[DFT-HSE06] MoP (P-6m2), +1.6% uniaxial strain along [1-100]: volume = 14.2 Å³ per atom; vs experiment: unstrained MoP (P-6m2): volume = 14.35 Å³/atom (diffraction)
[DFT-r2SCAN] FeB-type titanium monosilicide: lowest optical phonon at the zone centre (negative if imaginary) = 174.2 cm⁻¹
[DFT (LDA)] VMoSi3Ge (Cm) (remark: doubtful: it includes the strain energy of another functional's geometry): formation energy = -0.45 eV per atom
[BEEF-vdW] ordered Mg0.75Zn0.25O (P-6m2): formation energy = -2.44 eV per atom
[r2SCAN+SOC] Ti2NbZn3 (P4/mmm): density of states within about 0.2 eV of the Fermi level = 0.861 states/eV per atom
[PET-OMAD-S+D3(BJ) (machine-learned potential)] tetragonal CHN (I4mm), at 4.5 GPa (remark: without LO-TO splitting): highest zone-center phonon = 3020 cm⁻¹
[DFT-r2SCAN] TiO2 (titanium dioxide) (P3_221): volume = 19.8 Å³ per atom; vs experiment: TiO2 (P42/mnm): volume = 10.40 Å³/atom (diffraction)
[BEEF-vdW] CsRhTe2 (R-3m) (remark: without LO-TO splitting): highest zone-center phonon = 180 cm⁻¹
[SG4] PbSi7C2Ge6 (Imm2): density of states within about 0.4 eV of the Fermi level = 0.256 states/eV per atom
[DFT-r2SCAN] TiIrCdAl (F-43m): hole mass (harmonic mean over directions) = 0.698 m_e
[DFT-r2SCAN] YMo5 (P4/mmm), on the lattice of ScMo5: mean distance to the nearest neighbour = 2.719 Å, mean distance from the Y site to its 14 nearest neighbours = 3.074 Å
[HISS] IrZn6 (Fm-3m): calculated band gap = 0.00 eV
[PBEsol on HSE06 bands + SOC] MgTiRhTl (F-43m) (remark: doubtful): electron mobility at 300 K (mean over directions) = 42.11 cm²/(V s), hole mobility at 300 K (mean over directions) = 42.53 cm²/(V s)
[DFT-r2SCAN] BaSrAuBi (F-43m): lowest optical phonon at the zone centre (negative if imaginary) = 36.41 cm⁻¹
[DFT-r2SCAN] Mg2ScSn (P4/mmm), -1.2% biaxial strain in the (001) plane: density of states within about 0.2 eV of the Fermi level = 0.344 states/eV per atom, mean Fermi velocity = 6.896 10⁵ m/s, energy relative to the unstrained cell = 2.969 meV/atom, mean in-plane stress, positive in tension = -1.890 GPa
[DFT-PBEsol] CaMgGa3 (I-4m2) (remark: without LO-TO splitting): highest zone-center phonon = 263 cm⁻¹
[DFT (LDA)] W4Nb3 (R-3m): volume = 16.1 Å³ per atom
[optB88-vdW] Pb5SnS5Te (P3m1), -1% biaxial strain in the (11-20) plane: density of states within about 0.4 eV of the Fermi level = 0.058 states/eV per atom
[DFT-HSE06] AuGaSe2 (P4_2/m), -1% biaxial strain in the (110) plane: calculated band gap = 3.38 eV
[DFT-HSE06] SnSe2 (R-3m), at 4.5 GPa: calculated smallest direct gap = 0.796 eV; vs experiment: SnSe2 (CdI2 type, P-3m1) at ambient pressure: smallest direct gap = 1.62 eV (single crystal, 300 K, forbidden direct transitions, optical absorption edge)
[MACE-MPA-0 (machine-learned potential)] W3In (Pm-3n): lowest optical phonon at the zone centre (negative if imaginary) = 65.58 cm⁻¹
[HISS] WTiPd4 (P4/mmm): density of states within about 0.2 eV of the Fermi level = 0.595 states/eV per atom
[DFT-HSE06] Y3CuSi2Al3 (P-62m): volume = 19.2 Å³ per atom
[DFT-HSE06] ZnSiO3 (zinc metasilicate) (Ibam): calculated band gap = 5.40 eV
[PET-OMAD-S (machine-learned potential)] V4MoC4 (I4/m) (remark: without LO-TO splitting): highest zone-center phonon = 734 cm⁻¹
[DFT-HSE06] Pd5Si (R32): density of states within about 0.2 eV of the Fermi level = 0.463 states/eV per atom
[DFT-r2SCAN] Pd2CuSn4 (R-3m), at 3 GPa: change in volume = -2.968 %
[PET-OMat-S (machine-learned potential)] PtSi2 (Cmce): volume = 15.8 Å³ per atom
[DFT-HSE06] LaAgCuZn3 (Amm2): calculated band gap = 0.00 eV
[DFT-HSE06] Mg4ZnS3Se2 (R3m): calculated band gap = 3.26 eV
[DFT-r2SCAN] ZnZr2N (R-3m): density = 6.761 g/cm³, mean distance to the nearest neighbour = 2.428 Å, lattice constant a = 3.279 Å, lattice constant c = 20.72 Å, mean distance from the Zn site to its 12 nearest neighbours = 3.092 Å
[DFT-PBEsol] HfNb2Mo5 (I4/mmm): calculated band gap = 0.00 eV